Formula & Symmetry & Theory & Result & lab value \\
\hline
Cs3YV2O8 & P-3m1 & r²SCAN+rVV10 & modulus of rigidity (G) 22 GPa; Young modulus 58 GPa & - \\
Cu3AsS4 & P-43m, no. 215 & r²SCAN & cell volume per atom 18.2 Å^3/atom & Cu3AsS4 (Pmn21): volume 18.46 Å³/atom (diffraction) \\
Au2InBi & P-6m2, no. 187 & r²SCAN & crystal density 12.37 g/cc; E_coh 3.02 eV per atom; total DOS at the Fermi energy 0.34 per eV per atom & - \\
zinc blende BeS & - & HSE06 & computed Eg^dir 6.81 eV; crystal density 2.38 g/cc; ΔE vs. competing phases -1197 meV per atom & density 2.36 g/cm³ (ZnS type) \\
CdPtSn2O6 & Cmmm, no. 65 & HSE06 & cell volume per atom 12.5 Å^3/atom & - \\
CeMnGe & P4/nmm, no. 129 & r²SCAN & heat of formation -0.64 eV per atom & - \\
CrPt6Ga & Fm-3m, no. 225 & PBE & computed band gap Eg 0.00 eV & - \\
Tl3Cr4O12 & R3, no. 146 & r²SCAN+U & crystal density 5.45 g/cc; ΔE vs. competing phases 46 meV per atom & - \\
LiCu3SeS & P2_1/m, no. 11 & r²SCAN & heat of formation -0.43 eV per atom & - \\
Ba2Cd3Al & Pmc2_1, no. 26 & r²SCAN+rVV10 & net magnetization 0.00 μ_B/atom & - \\
Ba3HgTa2O9 & P-3m1, no. 164 & r²SCANh & net magnetization 0.00 μ_B/atom & - \\
RbFeO2 & Pna21 & r²SCAN+U & computed Eg^dir 3.69 eV & - \\
Li2Cr5O7 & P-1, no. 2 & r²SCAN+U & net magnetization 0.00 μ_B/atom & - \\
CaNi(SeO3)2 & C2/c, no. 15 & r²SCAN+U & cell volume per atom 15.8 Å^3/atom & - \\
MnTiN2 & Pna2_1, no. 33 & r²SCAN & heat of formation -1.22 eV per atom & - \\
MgBe4CN2 & R-3m, no. 166 & r²SCAN & computed band gap Eg 2.52 eV & - \\